Computed values

r²SCAN predicts that Fe1 O6 Ru1 Sr1 [P-31c, no. 163] has a volume of 13.1 Å^3/atom.
MACE-MPA-0 (machine-learned potential) gives inverse spinel magnesium orthotitanate [Imma, no. 74] a volume of 11.0 Å^3/atom.
DFT-LDA gives Co2 Ni1 Pt1 [Pmmm, no. 47] a μ<sub>orb</sub> of the most magnetic element of 0.069 Bohr magnetons, a Poisson's ratio (Voigt–Reuss–Hill average) of 0.291, a v<sub>L</sub> (polycrystal) of 5.722 km s⁻¹, an isotropic aggregate V<sub>S</sub> of 3.105 km s⁻¹ and a Debye temperature from elastic constants of 458.4 K.
PET-OMAD-S (machine-learned potential) predicts that C4 Sn3 [C2/m, no. 12] has a wavenumber of the lowest-lying optical phonon at the Brillouin zone centre (negative if imaginary) of -457.2 cm-1.
HLE17 gives CaSeO<sub>3</sub> (calcium selenite) [P2<sub>1</sub>/c, no. 14] ((010) biaxial strain, ε = +1.5%) a calculated direct band gap of 5.222 eV.
r2SCAN+D3(BJ) gives Hf2 S8 Sn1 Zr1 [P1, no. 1] a harmonic average of the effective mass of holes over crystal directions of 0.843 m_0 and an energy relative to the P2 ordering of -0.499 meV/atom.
PET-OMat-S (machine-learned potential) gives CoRh3Bi4S4 [R3] a bulk modulus K of 108 GPa.
GGA-PBEsol gives Cu1 W1 [Pmma, no. 51] a ΔH<sub>f</sub> of 0.34 eV/atom.
r²SCAN predicts that CuAu-I-type PtMn has a volume of 14.8 Å^3/atom. In experiments on PtMn (P4/mmm), the volume is 14.66 Å³/atom (diffraction).
HSE predicts that C<sub>10</sub>H<sub>8</sub>Br<sub>2</sub>F<sub>2</sub>N<sub>2</sub>Pd [P-1, no. 2] (0.5 GPa) has a calculated band gap of 3.49 eV.
DFT-LDA gives S8 Ti1 V1 Zr2 [P-3m1, no. 164] (2 GPa) a magnetization M of 0.08 Bohr magnetons per atom.
r²SCAN predicts that In2GaP2As [Cm] has a volume of 24.6 Å^3/atom.
PET-OMat-S (machine-learned potential) gives Mg4 Sr1 Y3 [P4/mmm, no. 123] (at the lattice parameters of SrCa<sub>3</sub>Mg<sub>4</sub>) a single-crystal elastic constant C44 of 24.20 GPa, a Poisson's ratio (Voigt–Reuss–Hill average) of 0.260, a v<sub>L</sub> (polycrystal) of 3.898 km s⁻¹, an isotropic aggregate V<sub>S</sub> of 2.220 km s⁻¹ and a Debye temperature from elastic constants of 230.1 K.
PET-OMat-S (machine-learned potential) gives Mg2 P4 Sr3 [C2/m, no. 12] a ΔH<sub>f</sub> of -0.97 eV/atom.
PET-OMAD-S (machine-learned potential) gives Al3 Mg1 Rh4 [Cmmm, no. 65] ((001) biaxial strain, ε = +1.5%) a strain energy per atom of 5.844 meV/atom and an average in-plane normal stress (+ tensile, − compressive) of 4.593 GPa.
r²SCAN gives MnZnCr3AlSe8 [R3m] a volume of 21.3 Å^3/atom.